crystal, space group, case, lab value, method, average volume per atom [Å³ per atom]
MgCdHg4S6, No. 8, +1.6% uniaxial strain along [100], -, r²SCAN, 25.5
NbTaGe, No. 129, -, -, r²SCAN, 17.2
CoPt2Pd, P4/mmm, -, -, GGA-PBEsol, 13.8
In4PbGe3Te4, No. 6, +2.25% biaxial strain in the (001) plane, -, rVV10, 35.5
CsK2I3, No. 164, -, -, AM05, 50.1
Nb4CoPt3Al4, No. 6, -, -, PET-OMAD-S (machine-learned potential), 15.3
Y6MoO12, No. 148, -, -, r²SCAN, 13.5
Ba4Pt, No. 221, +1.5% biaxial strain in the (001) plane, -, HISS, 54.2
C8H8O2Te2, No. 2, at 3 GPa, -, rVV10, 10.0
WCu7, No. 225, -, -, EAM (force field), 12.3
Ru4Rh2NiAl7, C2/m, at 6 GPa, -, r²SCAN, 12.7
T′-La2CuO4, -, +0.8% biaxial strain in the (100) plane, unstrained La2CuO4 (Cmce): volume 13.63 Å³/atom (diffraction), r²SCAN, 14.5
wurtzite HgSe, P63mc, -, HgSe (F-43m): volume 28.15 Å³/atom (diffraction), r2SCAN+D3(BJ)-ATM, 29.2
PtAuAg2, R-3m, +1.2% uniaxial strain along [0001], -, PET-MAD-S 1.6 (machine-learned potential), 16.9
LaCu4In, No. 65, -, -, GGA-PBEsol, 17.0
ScNiBi2, No. 129, at 1 GPa, -, r²SCAN, 22.0
KCuC2, No. 123, -, KCuC2 (P42/mmc): volume 22.92 Å³/atom (diffraction), SevenNet-0 (machine-learned potential), 23.2
MoSe2, No. 12, -, -, DFT-LDA, 19.7
MgScCuZn, No. 129, -, -, r²SCAN, 17.1
Cd3PtGa3Ge2, No. 189, -, -, r²SCAN, 19.1
Sr3Mg2Ag2As4, P-3m1, -, -, GGA-PBEsol, 24.4
CoNiCu4Al4, No. 8, at 1.5 GPa, -, CHGNet 0.3.0 (machine-learned potential), 13.1
Al4PAs3, No. 38, -, -, PET-OMAD-S (machine-learned potential), 22.3
Al3B5Sb5As3, No. 156, -, -, DFT-LDA, 19.5